First-principles data

r2SCAN meta-GGA predicts that tetragonal Ti2NbSi2 [P4/mbm] (+1.5% uniaxial strain along [110]) has a lattice constant a of 6.742 Å, a lattice constant c of 3.399 Å, a density of 5.265 g/cm³, a mean distance to the nearest neighbour of 2.513 Å, a shortest distance from Nb to its first shell of neighbours of 2.649 Å and a longest distance from Nb to its first shell of neighbours of 2.676 Å.

HSE06 hybrid DFT gives tetragonal Ir3In2Al [P4/mmm] (+3.6% biaxial strain in the (001) plane) a theoretical band gap of 0.00 eV.

r2SCAN meta-GGA gives trigonal Ge2Sn4Se5Te [P3m1] (-1.5% biaxial strain in the (11-20) plane) a strain normal to the (11-20) plane of 0.824 %.

DFT-LDA predicts that CsRbK4Te2H2 [I4/mmm] has a theoretical band gap of 2.17 eV.

rVV10 gives trigonal ZrW2O8 [P-3m1] (remark: doubtful: it relaxed to a cell whose proportions differ from the given one's by over 8%) a hole mass (harmonic mean over directions) of 2.916 m_e, an elastic constant C11 of 85.78 GPa, an elastic constant C12 of 105.4 GPa, an elastic constant C13 of 25.90 GPa and an elastic constant C33 of 12.17 GPa.

vdW-DF3-opt1 gives rhombohedral Cs3InCl6 [R-3] a hole mass (harmonic mean over directions) of 2.735 m_e.

DFT (PBEsol) predicts that Pb6HgSe3Te4 [R3m] (remark: without LO-TO splitting) has a highest zone-center phonon frequency of 160 cm⁻¹.

r²SCAN+rVV10 predicts that YHAt2 [P63/mmc] (remark: doubtful: it includes the strain energy of another functional's geometry) has a formation energy of -1.38 eV per atom.

B1WC gives tetragonal SrSeO4 [I41/a] (-2.25% biaxial strain in the (001) plane) a theoretical band gap of 5.58 eV.

optB86b-vdW predicts that monoclinic In2SnBi2 [C2/m] (+0.5% biaxial strain in the (100) plane) has a theoretical band gap of 0.00 eV.

HSE06 hybrid DFT gives tetragonal Y3RuZn2 [P4/mmm] a formation energy of -0.45 eV per atom.

DFT (PBEsol) gives trigonal Ti2S [P-3m1] a volume of 15.7 Å³ per atom. In experiments on Ti2S (Pnnm), the volume is 14.72 Å³/atom (diffraction).